First-principles data

B2 ScCu; the RPA on formation and cohesion (on PBEsol's orbitals); formation energy in the random phase approximation: -0.28 eV/atom; RPA cohesive energy: 3.70 eV/atom
zinc tantalate (P21/c, No. 14), no spin; DFT-r2SCAN; E_f: -2.77 eV/atom
cobalt iron antimonide (Co2FeSb) (Fm-3m, No. 225); DFT-r2SCAN; magnetic moment: 1.58 μB per atom
V5Si3B (P63/mcm); DFT-r2SCAN; ρ: 5.43 g cm⁻³; energy above the convex hull of competing phases: 1 meV per atom; crystal binding energy relative to isolated atoms: 5.52 eV/atom; electronic density of states at the Fermi level N(EF): 0.56 per eV per atom
Mn3O(CN2)2 (R3m); DFT-r2SCAN; ρ: 3.73 g cm⁻³; energy above the convex hull of competing phases: 51 meV per atom; crystal binding energy relative to isolated atoms: 5.28 eV/atom
Cs5TlTe2S (Amm2, No. 38); optB86b-vdW; ρ: 4.85 g cm⁻³; energy above the convex hull of competing phases: 25 meV per atom
CsCa(OH)3 (R3c, No. 161); r2SCAN+rVV10; E_f: -1.82 eV/atom
lead(II) oxide (I4/mmm, No. 139); DFT-HSE06; theoretical minimum direct band gap: 2.64 eV [measured: PbO (P4/nmm): smallest direct gap = 2.84 eV (300 K, optical absorption)]
NiSn(BO3)2 (R-3, No. 148); DFT-r2SCAN; V/N: 9.4 A^3/atom
sodium hexafluorohafnate (R3, No. 146); DFT-HSE06; E_f: -3.51 eV/atom
SrCuGe2O6 (P-1, No. 2); DFT-r2SCAN; V/N: 14.4 A^3/atom
gadolinium zinc titanium oxide (Gd2ZnTiO6) (P21/c, No. 14); DFT-PBE; magnetic moment: 0.00 μB per atom